With WC, we obtain for Cd4SSe3 (space group Pm-3m) (remark: doubtful) a density of states within about 0.4 eV of the Fermi level of 0.163 states/eV per atom.
Calculations on Mo2CuAl5 (space group P4/mmm) with LDA (VWN) yield a density of states within about 0.4 eV of the Fermi level of 0.203 states/eV per atom.
Calculations on Cl substituting for O (site 4 of 5) in W3MoO12 (space group Amm2) (1 in 24) with PBE (remark: doubtful: it includes the strain energy of another functional's geometry) yield a substitution energy of 1.97 eV.
Calculations on the (110) thortveitite-type cadmium pyroarsenate surface (space group C2/m) (10.9 Å film) with PBE+D3 (remark: doubtful: it includes the strain energy of another functional's geometry) yield a surface energy of 0.51 J/m².
Calculations on the (110) CsCl-type CoHf surface (11.2 Å film) with PW91 (remark: doubtful: it includes the strain energy of another functional's geometry) yield a surface energy of 1.83 J/m².
With r2SCAN, we obtain for a (10-10) film of K2RhF6 (about 10 Å thick) an ionization energy of 5.74 eV.
Calculations on a sheet of GeTe4Zr (space group Cmc2_1) (2 layers) with PBE+D3(BJ) yield a cleavage energy of 0.56 J/m².
Calculations on the (110) rock-salt cesium fluoride surface (8.4 Å film) with HSE06@PBE yield an ionization energy of 6.85 eV.
With PBEsol, we obtain for a neutral vacancy on the S sublattice (V_S) (site 2 of 3) in a sheet of S7SeW4 (36-atom cell) (remark: doubtful) an electron affinity of 4.42 eV.
With r2SCAN, we obtain for In4SbP3 (space group P-43m) a volume of 27.9 Å³ per atom.
Calculations on a sheet of S3SeSn2 (space group Pm) (1 layer) with PBE+D3(BJ) yield a mean distance to the nearest neighbour of 2.607 Å, a height between the outermost atoms of 3.115 Å, a lattice constant a of 3.707 Å and a lattice constant b of 6.411 Å.
With PBEsol, we obtain for a neutral Sb-on-Al antisite (Sb_Al) (next to 1 As and 3 Sb) in Al2AsSb (space group P3m1) (36-atom cell) (remark: doubtful) a net spin moment of the cell of 0.226 μB and a largest spin moment on one atom of 0.024 μB.
With HSE06, we obtain for a sheet of GeSb2STe3 (space group R3m) (1 layer) a calculated smallest direct gap of 0.477 eV.
Calculations on the (10-11) Ge2Sn surface (space group P-3m1) (10.5 Å film, hydrogen-capped) with PBE yield a distance between the film's outermost nuclei other than H of 8.285 Å and a shortest distance between two atoms other than H of 2.496 Å.
Calculations on B2O7SrTiY (space group R3) with SevenNet-0 (machine-learned potential) yield a volume of 17.4 Å³ per atom.
Calculations on the (100) HfNiSi2 surface (space group Pmn2_1) (3.8 Å film) with PBEsol yield a calculated band gap of 0.00 eV.
Calculations on a neutral Cu interstitial in Cr2F5 (space group C2/c) (28-atom cell) with PBEsol yield a net spin moment of the cell of 29 μB and a largest spin moment on one atom of 2.959 μB.
With Stillinger-Weber (force field), we obtain for Cd3Se2Te2Zn (space group Cmm2) a shear modulus (Hill average) of 25.11 GPa, a Young's modulus (Hill average) of 64.82 GPa, a highest zone-centre vibration of the computed cell of 286.3 cm⁻¹, an energy of mixing from Cd3ZnSe4 and Cd3ZnTe4 in the P-43m structure of 14.93 meV/atom, a Poisson's ratio (Hill average) of 0.290 and a longitudinal speed of sound in a polycrystal of 3.839 km/s.
Calculations on YAuMg (space group P-62m) with r2SCAN+rVV10 yield a density of states within about 0.4 eV of the Fermi level of 0.761 states/eV per atom.
Calculations on a (11-20) film of NaYF4 (sodium yttrium fluoride) (about 8 Å thick ({110} on the underlying cubic axes), with Tl for the outermost Y) with PBEsol yield a calculated smallest direct gap of 3.686 eV.
With PBE+D3(BJ), we obtain for the (100) face of LiGaS2 (lithium thiogallate) (space group Pna2_1) (13.1 Å film) an ionization energy of 6.09 eV.
Calculations on the (010) M'-yttrium tantalate surface (space group P2/c) (5.4 Å film) with PW91 yield a calculated band gap of 4.64 eV. In the lab, YTaO4 (P2/c) shows an optical gap of 5.1 eV (at an unstated temperature, from absorption and luminescence, on a powder).
With PBEsol, we obtain for a substitutional Al impurity at the Si site (Al_Si) (next to 3 Co, 1 Ni and 6 Si) in CoNi2Si6 (space group P-3m1) (1 in 24) (remark: doubtful) a substitution energy of -0.08 eV.
With r2SCAN, we obtain for a neutral Ge-on-Sn antisite (Ge_Sn) in GeSi5Sn2 (space group Cmm2) (32-atom cell) a mean outward shift of the defect site's first shell of neighbours of -0.134 Å and a largest shift of a host atom of 0.137 Å.
Calculations on GeSi (space group P2_1) with PBEsol (remark: doubtful: it includes the strain energy of another functional's geometry) yield a formation energy of 0.02 eV per atom.
With MS2, we obtain for a substitutional P impurity at the S site (P_S) (site 2 of 4) in MoS2Se2W (space group Pm) (25% P) a calculated widest gap near the Fermi level of 0.216 eV and a calculated gap between filled and empty levels of 0.000 eV. In the lab, MoS2Se2W (alloy, P63/mmc) shows an optical gap of 1.74 eV (nanostructure, UV-Vis absorbance).
Calculations on Mo2Se3Te (space group P3m1) with r2SCAN yield a calculated widest gap near the Fermi level of 0.734 eV and a calculated gap between filled and empty levels of 0.734 eV. In the lab, Mo2Se3Te (alloy, P63/mmc) shows an optical gap of 1.42 eV (1 layer, photoluminescence peak).
Calculations on TiVP4O14 (space group P1) with WC yield a magnetic moment of 0.05 μB per atom.
Calculations on S8Sn3Zr (space group R-3m) with PBEsol yield a lattice constant a of 7.327 Å and a lattice constant c of 17.91 Å.
With r2SCAN, we obtain for Pb2Sn2Se3S (space group I4/mmm) (remark: doubtful: the cell's symmetry or starting geometry may have kept it from a lower structure) a highest zone-centre vibration of the computed cell of 142.6 cm⁻¹.
Calculations on the (100) CoF4Mn surface (space group Cmmm) (10.1 Å film) with r2SCAN (remark: not the ground state; doubtful: the run may have ended in a false, metastable or unconverged electronic or spin state) yield a work function of 5.10 eV.
With r2SCAN+D3(BJ), we obtain for TiSn2Se6 (space group P-3m1) a lattice constant a of 3.747 Å and a lattice constant c of 18.50 Å.